DFT results

With r2SCAN, we obtain for a neutral sulfur vacancy (VS) in trigonal CdBeSSe (P3m1) (36-atom cell, from the pure elements) a formation energy E_f of 3.38 eV. With PBEsol+DMFT, we obtain for AlB2-type VB₂(10-11) (7.8 Å film) a computed band gap E_g of 0.00 eV. In experiments on bulk VB2 (P6/mmm), the band gap is 0 eV (a metal, no gap). Calculations on Li2IrI3Br3 (P1) with PBEsol yield a mean density of states in a window of roughly ±0.4 eV centred on E_F of 0.620 states/eV per atom. Calculations on CoPTe (P21/c) with WC (remark: doubtful: it includes the strain energy of another functional's geometry) yield a formation energy from the elements of -0.41 eV atom⁻¹. Calculations on C11b PdTi₂(101) (14.7 Å film) with MACE-MPA-0 (machine-learned potential) yield a γ_surf of 1.97 J/m^2. Calculations on a neutral interstitial lithium atom (Liᵢ) in cubic TiSrO₃ (Pm-3m) (40-atom cell, from the pure elements) with r2SCAN+D3(BJ)-ATM (remark: doubtful: the cell's symmetry or starting geometry may have kept it from a lower structure) yield a formation energy E_f of 0.87 eV. With HSE06, we obtain for the (10-10) surface of MgCuSb (P63mc) (11.2 Å film) a mean density of states in a window of roughly ±0.2 eV centred on E_F of 0.118 states/eV per atom. With LAK, we obtain for Sc4Zr2Al2SiC (I4/mmm) (remark: doubtful: it includes the strain energy of another functional's geometry) a formation energy from the elements of -0.37 eV atom⁻¹. Calculations on Ta4Nb5 (I4/mmm) with PBEsol yield a mean density of states in a window of roughly ±0.2 eV centred on E_F of 1.388 states/eV per atom. With vdW-DF-C09, we obtain for tetragonal Rh₂Cr(110) (I4/mmm) (9.4 Å film) a computed band gap E_g of 0.00 eV. Calculations on orthorhombic ordered Ga₀.₈Al₀.₂P₀.₂Sb₀.₈(100) (Imm2) (6.4 Å film) with r2SCAN yield an ionization energy of 4.78 eV. With PBEsol, we obtain for substitutional selenium on the copper site (SeCu) in orthorhombic CuSrO₂ (1 in 8) a mean density of states in a window of roughly ±0.4 eV centred on E_F of 0.192 states/eV per atom. With PBEsol, we obtain for substitutional chromium on the germanium site (CrGe) (site 1 of 3) in trigonal IrGe₄ (P3₁21) (1 in 24) a ΔE_sub of 0.98 eV. With HSE06, we obtain for trigonal ordered Ba₀.₅Ca₀.₅PtGa(11-20) (P-3m1) (8.8 Å film) a computed band gap E_g of 0.00 eV. With r2SCAN, we obtain for tetragonal MnPdSrGe₂(100) (I-4m2) (6.4 Å film) a mean density of states in a window of roughly ±0.2 eV centred on E_F of 0.476 states/eV per atom, a spin polarization near E_F of -10.37 % and a maximum local spin moment of 3.834 Bohr magnetons. With r2SCAN, we obtain for HgPbSn4TeSSe4 (Cmmm) an average distance between Hg and its 6 nearest neighbours of 3.035 angstrom.